Simulation summary

A15 Nb3Al (space group Pm-3n) | PET-OMat-S (machine-learned potential) | B<sub>0</sub>: 144 GPa; vs experiment: bulk modulus = 177 GPa (powder)
tetragonal Ta<sub>8</sub>Ge (space group #139) | PET-OMat-S (machine-learned potential) (remark: doubtful: the cell is unstable against strain in DFT) | B<sub>0</sub>: 180 GPa
rhombohedral KHCl<sub>2</sub> (space group #166), on the lattice of KHBr2 | hybrid DFT (HSE06) | B<sub>0</sub>: 4 GPa
tetragonal TlAuSc<sub>2</sub> (space group #123) | DFT-PBEsol | B<sub>0</sub>: 89 GPa
Ag7Bi3 (space group C2/m) | SevenNet-0 (machine-learned potential) | B<sub>0</sub>: 50 GPa
rhombohedral Sn<sub>6</sub>AgNi (space group #148) | PET-OMat-S (machine-learned potential) | B<sub>0</sub>: 52 GPa
LaAlGa2O6 (space group R-3) | MACE-MPA-0 (machine-learned potential) | B<sub>0</sub>: 137 GPa
RbKNaAs (space group P63mc) | DFT (LDA) | B<sub>0</sub>: 19 GPa
trigonal CuPd<sub>2</sub>Pt<sub>3</sub> (space group #164) | PET-OMat-S (machine-learned potential) | B<sub>0</sub>: 203 GPa
La2LuSn2 (space group Immm), on the lattice of La2ScSn2 | DFT-PBEsol | B<sub>0</sub>: 67 GPa
rhombohedral TiKTe<sub>2</sub> (space group #160) | PET-OMat-S (machine-learned potential) | B<sub>0</sub>: 33 GPa
Lu2Cu2SrPbSe6 (space group Amm2) | DFT-PBEsol | B<sub>0</sub>: 56 GPa
rhombohedral Pb<sub>5</sub>Pt<sub>2</sub> (space group #166) | DFT-PBEsol | B<sub>0</sub>: 70 GPa
rhombohedral Al<sub>2</sub>Ga<sub>3</sub>InN<sub>6</sub> (space group #146) | PET-OMat-S (machine-learned potential) | B<sub>0</sub>: 165 GPa
CdPb3S3Se (space group Pmmm) | PET-MAD-S 1.6 (machine-learned potential) | B<sub>0</sub>: 57 GPa
Hf8Ru3Pt (space group P4/mmm) | PET-OMat-S (machine-learned potential) | B<sub>0</sub>: 151 GPa
orthorhombic HfCaN<sub>2</sub> (space group #74), P-1 order | PET-OMat-S (machine-learned potential) | B<sub>0</sub>: 173 GPa
tetragonal Fe<sub>2</sub>BeSi (space group #123) | DFT (r2SCAN) | B<sub>0</sub>: 233 GPa
tetragonal Zn<sub>4</sub>SrGe<sub>3</sub> (space group #123) | hybrid DFT (HSE06) | B<sub>0</sub>: 63 GPa
L12 Rh<sub>3</sub>Ta | DFT (r2SCAN) | B<sub>0</sub>: 287 GPa
orthorhombic InCoFe<sub>14</sub> (space group #65) | PET-OMat-S (machine-learned potential) | B<sub>0</sub>: 140 GPa
tetragonal SnGaMn<sub>6</sub> (space group #123) | MACE-MPA-0 (machine-learned potential) (remark: not the ground state) | B<sub>0</sub>: 97 GPa
rhombohedral AlGa<sub>6</sub>P<sub>6</sub>Sb (space group #160) | PET-MAD-S 1.6 (machine-learned potential) | B<sub>0</sub>: 73 GPa
rhombohedral NbSrSb<sub>2</sub> (space group #166) | PET-OMAD-S (machine-learned potential) | B<sub>0</sub>: 65 GPa